First-principles data

[MACE-MPA-0 (machine-learned potential)] InTe-II, V_In⁰ center, in the indium-rich limit, using a cell of 32 atoms: formation energy E_f = 0.4 eV
[WC] FeCoNi [I4mm]: DOS within ~0.2 eV of E_F = 1.077 states/eV per atom, avg. Fermi velocity v_F = 2.715 10⁵ m/s, spin polarisation of the electronic states near the Fermi level = -68.41 %, maximum atom-resolved spin moment = 2.560 μ_B
[DFT (PBEsol)] InGaZnO₄ [R3m], V_O⁰ center (next to 3 Ga), 28-atom host supercell, chemical potentials taken from the elemental phases: formation energy E_f = 4.3 eV
[DFT (PBE)] HfZrCN [P3m1], (11-20) surface, 9.6 Å film: workfunction = 3.5 eV
[MACE-MPA-0 (machine-learned potential)] Zn₃TeO₂ [Cmc2₁]: Hill-averaged shear modulus G_H = 27.16 GPa, isotropic Young's modulus in the Voigt–Reuss–Hill (VRH) scheme = 73.43 GPa, highest zone-center phonon frequency of the computed cell = 417.8 cm⁻¹, Poisson's ratio (Voigt–Reuss–Hill average) = 0.352, polycrystalline longitudinal sound velocity = 4.439 km/s, shear sound speed (polycrystalline) = 2.123 km/s
[DFT (PBEsol)] Ag2AlGaAs2I2 [C2], (100) surface, 15.3 Å film: IP = 4.9 eV
[DFT (r2SCAN)] α-CsCl: V/N = 35 Å3/atom; vs lab value: volume 35.04 Å³/atom (diffraction)
[PET-MAD-S 1.6 (machine-learned potential)] Mg₉Te₈S [R3m], far configuration: energy change ΔE on forming the pair from isolated defects = -0.100 eV